Computed values

* Ba$_2$ZrSnO$_6$ (space group P4/mmm): DFT-LDA calculated band gap 2.29 eV [experiment: BaZr0.5Sn0.5O3 (alloy, Pm-3m): band gap 4.2 eV (UV-vis diffuse reflectance at room temperature)]
* Pt$_3$CuGe$_6$ (space group R$\bar{3}$m), using the Pt$_3$CuSi$_6$ cell parameters: GGA-PBEsol calculated band gap 0.00 eV
* Ti$_2$Co$_2$SiGe (space group Pm), ordered, space group Pm, 42% unlike pairs: r2SCAN+rVV10 calculated band gap 0.00 eV
* Cd$_3$Zn$_2$Te$_5$ (space group Cm), +1.6% (100) biaxial strain: DFT-LDA calculated band gap 0.50 eV [experiment: Zn0.40Cd0.60Te (alloy, F-43m): band gap 1.84 eV (film, 4.5 K, exciton photoluminescence plus binding energy)]